| compound | symmetry | case | theory | remark | result | experimental value |
|---|---|---|---|---|---|---|
| monoclinic Ni2PdRuSi4 | Pm, No. 6 | - | DFT-PBEsol | - | mean bond length between the Ru site and its 10 nearest neighbours 2.568 Å | - |
| monoclinic NbTaC2 | C2/m, No. 12 | +1.6% uniaxial strain along [001], other dimensions held | DFT-r2SCAN | - | near-Fermi-level density of states (DOS, window half-width ≈ 0.2 eV) 0.339 states/eV per atom; elastic strain energy 4.909 meV atom⁻¹; uniaxial normal stress (compression negative) 8.765 GPa | - |
| tetragonal Ti3SrBa2O9 | P4mm, No. 99 | +0.8% biaxial strain in the (001) plane | DFT (LDA) | - | calculated E_gap 1.76 eV | - |
| tetragonal CALYO | I4mm, No. 107 | - | DFT-PBEsol | doubtful: it includes the strain energy of another functional's geometry | enthalpy of formation -3.41 eV/atom | - |
| monoclinic NiCsAs2Te7 | C2, No. 5 | - | BLYP | - | near-Fermi-level density of states (DOS, window half-width ≈ 0.4 eV) 0.507 states/eV per atom | - |
| monoclinic MnBiS3 | C2/m, No. 12 | +2.25% biaxial strain in the (010) plane | r2SCANh | - | calculated minimum direct energy gap 1.298 eV; maximum spin magnetic moment on a single atom 3.302 μ_B | - |
| monoclinic AlGaNP | Cm, No. 8 | -1% biaxial strain in the (010) plane | DFT-PBEsol | - | a 12.67 Å; lattice constant b 3.510 Å; unit-cell parameter c 5.979 Å; volumetric mass density 3.985 g/cc; mean nearest-neighbour distance 2.045 Å; min. Ga–1NN distance 1.973 Å | - |
| orthorhombic ZrHf3N2 | Amm2, No. 38 | at 20 GPa | DFT-r2SCAN | - | maximum distance from Zr to its first-shell neighbors 2.220 Å; (V − V0)/V0 -7.988 % | - |
| monoclinic Cu3In2YO6 | C2/m, No. 12 | - | PBE+U | - | volume per atom 15.0 Å³/atom | - |
| cubic BZO | - | on the lattice of PbZrO3 | DFT-PBEsol | - | lowest zone-center optical phonon frequency (negative if imaginary) 101.2 cm^-1; average electronic part of the relative permittivity 4.937; directionally averaged long-wavelength refractive index 2.222; birefringence (ne − no) 0.000 | unstrained BaZrO3 (Pm-3m): electronic permittivity = 4 |
| rhombohedral GST124 | R-3m, No. 166 | - | DFT (LDA) | doubtful: it includes the strain energy of another functional's geometry | relative energy E_rel (reference: I-4m2 structure) -12.75 meV atom⁻¹ | - |
| Sn2Ge3SiN8 | C2/m | +1.6% uniaxial strain along [100] | AM05 | - | calculated minimum direct energy gap 0.912 eV | - |
| Mo8N5 | P-4m2 | on the lattice of Ti8N5 | AM05 | - | near-Fermi-level density of states (DOS, window half-width ≈ 0.4 eV) 0.591 states/eV per atom | - |
| rhombohedral Al8C4S3O | R3m, No. 160 | +1% biaxial strain in the (0001) plane | PET-OMat-S (machine-learned potential) | - | elastic strain energy 2.694 meV atom⁻¹; mean biaxial stress (tension positive) 2.808 GPa | - |
| monoclinic SbNb2PO10 | Pm, No. 6 | - | DFT-r2SCAN | - | volumetric mass density 4.271 g/cc; mean nearest-neighbour distance 1.779 Å; a 4.739 Å; lattice constant b 3.430 Å; unit-cell parameter c 11.94 Å; interaxial angle β in the conventional cell 92.80 ° | - |
| tetragonal Co6NbTi | P4/mmm, No. 123 | -1% uniaxial strain along [001] | DFT-PBEsol | - | ⟨ε⊥⟩ 0.355 % | - |
| tetragonal magnesium hafnate | I4/mcm, No. 140 | - | SCAN | - | calculated minimum direct energy gap 2.678 eV | - |
| monoclinic MnCdTe2 | Cm, No. 8 | +3% uniaxial strain along [100] | PBE+U | - | maximum spin magnetic moment on a single atom 4.524 μ_B | - |
| monoclinic scandium aluminate | C2/m, No. 12 | - | RPBE | doubtful | electron band mass 1.47 mₑ | - |
| tetragonal RuZrSr2O6 | I4/m, No. 87 | +1% uniaxial strain along [100] | DFT-PBE | - | unit-cell parameter c 8.152 Å; volumetric mass density 5.780 g/cc; mean nearest-neighbour distance 2.137 Å; min. Zr–1NN distance 2.078 Å; maximum distance from Zr to its first-shell neighbors 2.092 Å; ⟨ε⊥⟩ -0.285 % | - |
| hexagonal Y2BeAs2Te | P-6m2, No. 187 | - | PW91 | - | hole eff. mass (directional harmonic avg.) 0.301 mₑ | - |
| orthorhombic V2Ta2GeSi7 | Imm2, No. 44 | - | DFT-r2SCAN | - | calculated E_gap 0.00 eV | - |
| orthorhombic rubidium lead triiodide | Pnma, No. 62 | - | RPBE | - | electron band mass 0.50 mₑ | - |
| gamma-Ge3N4 | Fd-3m | - | DFT-r2SCAN | without LO-TO splitting | ω_max(Γ) 853 cm^-1 | highest zone-centre phonon = 854 cm⁻¹ (polycrystal, Raman) |